DFT results

Compound	Space group	Theory	Remark	Volume [Å³/atom]	measured
ordered In₀.₂₅Ga₀.₇₅As₀.₂₅P₀.₂₅Sb₀.₅	Cm, No. 8	DFT-PBEsol	-	26.2	-
HfZrS2Se2	Cm	PET-OMat-S+D3(BJ) (machine-learned potential)	-	23.0	-
PtIrSi2	Pmn21	PET-OMAD-S (machine-learned potential)	-	14.4	-
ordered Al₀.₇₅Ga₀.₂₅P	P4̄3m, No. 215	GFN1-xTB (tight binding)	-	21.7	-
CoNiSi (cobalt nickel silicide)	Pmn2₁, No. 31	DFT-PBE	-	10.8	-
intermetallic Pb₃Sn	P6₃/mmc, No. 194	CHGNet 0.3.0 (machine-learned potential)	doubtful: it relaxed to a cell whose proportions differ from the given one's by over 8%	31.5	-
Al₂NP	Pmc2₁, No. 26	MACE-MPA-0 (machine-learned potential)	-	14.9	-
ordered AlSb₀.₂P₀.₆As₀.₂	P1, No. 1	MACE-MPA-0 (machine-learned potential)	-	22.7	-
ordered Sn₀.₂₅Ge₀.₇₅Se	Pm3̄m, No. 221	MACE-MPA-0 (machine-learned potential)	-	23.9	-
oP10-B₄Cr	-	DFT-r2SCAN	-	7.3	B4Cr (Immm): volume 7.48 Å³/atom (293 K, diffraction)
ordered ZnTe₀.₅Se₀.₅	P4̄m2, No. 115	DFT-r2SCAN	-	25.6	-
intermetallic ZrScAg₅Hg	Amm2, No. 38	DFT-PBEsol	-	18.3	-
ordered BaHf₀.₅Zr₀.₅O₃	P4/mmm, No. 123	DFT-r2SCAN	-	14.7	-
ThAl2	P6/mmm	SevenNet-l3i5 (machine-learned potential)	-	23.4	volume 23.13 Å³/atom (diffraction)
intermetallic Nb₂W₃	C2/m, No. 12	DFT-PBEsol	-	16.3	-
BiSbSeTe₂	P2₁/m, No. 11	SevenNet-0+D3(BJ) (machine-learned potential)	-	30.7	-